First-principles data

DFT (PBE) predicts that MgPb (space group P63/mmc) has a calculated Eg of 0.00 eV.

PW91 predicts that ordered Si0.5Ge0.25Sn0.25 (space group #25) (remark: doubtful: so small a gap may close between the k-points) has a calculated Eg of 0.09 eV.

HSE06@PBE gives TaNbO5 (space group #26) (ε_biax = +2.4% in the (010) plane, all other strains zero) a calculated Eg of 4.51 eV.

HSE06@PBE predicts that wurtzite SiGe (space group P63mc) (+2% uniaxial strain along [1-100]) has a calculated Eg of 0.72 eV. Experiment gives Si0.5Ge0.5 (alloy, amorphous) an optical gap of 1.43 eV (film, hydrogenated a-Si,Ge:H, about 50 at.% Ge, magnetron sputtered, Tauc plot).

PBE+D4 gives Sr2SeSO2 (space group #9) (biaxial ε∥ = +2%, (001) plane) a calculated Eg of 1.22 eV.

mBJ gives ordered Sc0.75In0.25N (space group #221) a calculated Eg of 1.31 eV.

DFT (PBEsol) gives Pd3Au3Sn2 (space group #25) (biaxial ε∥ = -2.4%, (001) plane) a calculated Eg of 0.00 eV.

r²SCAN+rVV10 gives Hf3SnO8 (space group #221) a calculated Eg of 1.15 eV.

DFT-LDA predicts that ordered WS1.5Te0.5 (space group #156) has a calculated Eg of 0.45 eV.

HSE06 hybrid DFT gives YGaN2 (space group #156) a calculated Eg of 2.22 eV.

DFT-LDA gives ordered Ge0.2Si0.8C (space group #156) a calculated Eg of 1.63 eV.

DFT (PBE) gives FeTi2S2Se2 (space group #12) (at p = 10 GPa) a calculated Eg of 0.00 eV.

PBE+D3(BJ) gives demicheleite-(Cl) (BiSCl) (biaxial ε∥ = -1.5%, (001) plane) a calculated Eg of 1.86 eV. Experiment gives unstrained BiSCl (Pnma) a band gap of 1.89 eV (experimental value quoted from Springer Materials).

PBE0 predicts that TiPtSi (space group #216) has a calculated Eg of 2.38 eV.

GW (G₀W₀@PBE) predicts that MgGeN2 (space group #156) has a calculated Eg of 0.79 eV. Measurements on MgGeN2 (Pna21) find a band gap of 4.28 eV (film, optical transmittance).

GW (G₀W₀@PBEsol) gives ordered CsCl0.5Br0.5 (space group #123) (ε_biax = +3% in the (001) plane, all other strains zero) a calculated Eg of 6.88 eV.

DFT (PBEsol) predicts that HoAgS2 (space group #141) has a calculated Eg of 0.00 eV.

DFT (PBEsol) predicts that KEuHfWO6 (space group #216) (at p = 1.5 GPa) has a calculated Eg of 0.00 eV.

LDA (VWN) gives NbP (space group #109) (biaxial ε∥ = +3%, (001) plane) a calculated Eg of 0.00 eV. As measured, unstrained NbP (non-centrosymmetric tetragonal, I41md) has a band gap of 0 eV (metallic, no gap).

revTPSS gives GaInAsSb (space group R3m) (+4.5% uniaxial strain along [0001]) a calculated Eg of 0.00 eV.

HSE06@PBE gives a free-standing 2D crystal of MoS2 a calculated Eg of 2.18 eV.

r2SCAN meta-GGA gives ordered AgCoAl0.5Ga0.5O3 (space group #25) (biaxial ε∥ = +2.4%, (001) plane) (remark: not the ground state) a calculated Eg of 0.00 eV.

HSE06 hybrid DFT predicts that AlBN2 (space group #187) has a calculated Eg of 4.20 eV.

optB86b-vdW predicts that LuGe2 (space group Cmmm) (+2% biaxial strain in the (100) plane, other dimensions held) has a calculated Eg of 0.00 eV. When unstrained LuGe2 (ZrSi2 type, Cmcm) is measured, the band gap is 0 eV (a metal, no gap).